With MVS, we obtain for SrH2O2 (Pnma, orthorhombic) a calculated widest gap near the Fermi level of 5.154 eV and a calculated gap between filled and empty levels of 5.154 eV. Calculations on lead cadmium zinc selenide (PbCd2ZnSe4) (Cm, monoclinic) with r²SCAN yield a calculated widest gap near the Fermi level of 0.580 eV and a calculated gap between filled and empty levels of 0.580 eV. As measured, undoped CuCNS (beta, hexagonal (rhombohedral), R3m) has a band gap of 3.6 eV (powder, UV-visible absorption). Calculations on an aluminum-on-carbon substitution (AlC) in 3R β-CuCNS (1 out of 13) with HSE06 (remark: doubtful) yield a calculated widest gap near the Fermi level of 1.689 eV. With r2SCANh, we obtain for hafnium tin oxide (Hf3SnO8) (P2, monoclinic) a calculated widest gap near the Fermi level of 5.313 eV and a calculated gap between filled and empty levels of 5.313 eV.